First-principles data

V<sub>2</sub>WMoSe<sub>8</sub> (vanadium tungsten molybdenum selenide) (P-6m2) by rev-vdW-DF2 → V/N 20.3 Å³ per atom
ScBN2 (Pmma) by vdW-DF → V/N 10.6 Å³ per atom
MgZn3S4 (P-43m), -1.5% biaxial strain in the (111) plane by PET-MAD-S 1.6 (machine-learned potential) → V/N 19.9 Å³ per atom
Ge1 O8 Si2 Sn1 (Immm), P = 3 GPa by PBEsol → V/N 9.2 Å³ per atom
C2 Si1 Ti1 (P6<sub>3</sub>mc) by SevenNet-0 (machine-learned potential) → V/N 11.6 Å³ per atom
half-Heusler NiMnSb (F-43m) by r²SCAN → V/N 17.0 Å³ per atom; vs observed: volume = 17.35 Å³/atom (diffraction)
zinc telluride (ZnTe) by r²SCAN → V/N 28.3 Å³ per atom; vs observed: volume = 28.22 Å³/atom (diffraction)
Sr<sub>2</sub>SnZrO<sub>6</sub> (strontium tin zirconium oxide) (Pmm2), P = 12 GPa by MACE-MPA-0 (machine-learned potential) (remark: doubtful) → V/N 13.3 Å³ per atom
ordered GaP<sub>0.25</sub>As<sub>0.75</sub> (Amm2), +3% (001) biaxial strain by GFN1-xTB (tight binding) → V/N 24.3 Å³ per atom
Al3 As2 In1 P2 (Pmm2) by PBE → V/N 23.5 Å³ per atom
intermetallic Ta<sub>3</sub>Hg (Pm-3m) by RPBE → V/N 18.8 Å³ per atom
ordered CuS<sub>0.5</sub>Se<sub>0.5</sub> (P3m1) by LDA → V/N 17.2 Å³ per atom
InGa<sub>2</sub>AlP<sub>4</sub> (indium gallium aluminum phosphide) (Pm) by PBE → V/N 22.2 Å³ per atom
Y2ScNb (Pmm2) by PBE → V/N 25.9 Å³ per atom
Zr<sub>3</sub>Sn<sub>3</sub>N<sub>8</sub> (zirconium tin nitride) (R-3m) by PBEsol → V/N 13.4 Å³ per atom
Nb<sub>2</sub>ZrMoO<sub>8</sub> (niobium zirconium molybdenum oxide) (Pmm2) by PBEsol → V/N 10.2 Å³ per atom
B2 Cd1 O6 Ti1 (R-3) by PBEsol → V/N 10.1 Å³ per atom
intermetallic TaIrCo<sub>2</sub> (P4/mmm) by LDA → V/N 12.4 Å³ per atom
ordered Ge<sub>0.25</sub>Si<sub>0.75</sub> (P3) by GFN1-xTB (tight binding) → V/N 22.6 Å³ per atom
B1 In1 N1 P1 (P-6m2) by LDA → V/N 16.4 Å³ per atom
RuIrSi<sub>2</sub> (ruthenium iridium silicide) (P2<sub>1</sub>) by PBE → V/N 13.5 Å³ per atom
B82 Ni<sub>2</sub>In, P = 2 GPa by LDA → V/N 13.0 Å³ per atom; vs observed: Ni2In (P63/mmc) at ambient pressure: volume = 13.56 Å³/atom (diffraction)
Ga<sub>2</sub>AlP<sub>3</sub> (gallium aluminum phosphide) (P3m1) by r2SCAN+D4 → V/N 20.1 Å³ per atom
Hf<sub>2</sub>MoTi<sub>2</sub>N<sub>5</sub> (hafnium molybdenum titanium nitride) (Imm2) by MACE-MPA-0 (machine-learned potential) → V/N 10.7 Å³ per atom
AlInO<sub>3</sub> (aluminum indium oxide) (R-3c), -1% (0001) biaxial strain by MACE-MPA-0 (machine-learned potential) → V/N 10.1 Å³ per atom
ordered Hf<sub>0.75</sub>Zr<sub>0.25</sub>S<sub>2</sub> (C2/m), -1.5% (100) biaxial strain by PET-OMat-S+D3(BJ) (machine-learned potential) → V/N 21.0 Å³ per atom
BST50 (BaSrTi<sub>2</sub>O<sub>6</sub>) (Imm2), -0.75% (001) biaxial strain by rigid-ion Morse (force field) (remark: doubtful) → V/N 12.3 Å³ per atom
Nb1 S7 Se1 W3 (P3m1), uniaxial [11-20] strain of -0.8% by r2SCAN+D3(BJ) → V/N 18.5 Å³ per atom
SrMg<sub>2</sub>As<sub>2</sub> (strontium magnesium arsenide) (P-3m1) by PBE → V/N 25.7 Å³ per atom
alpha-Zr (P63/mmc) by r²SCAN → V/N 23.5 Å³ per atom; vs observed: volume = 23.28 Å³/atom (diffraction)
ordered Ga<sub>1.5</sub>Al<sub>0.5</sub>O<sub>3</sub> (R3) by GFN1-xTB (tight binding) → V/N 10.3 Å³ per atom
Ge1 Nb3 Pt3 Si2 Sn1 (Pm) by rev-vdW-DF2 → V/N 17.5 Å³ per atom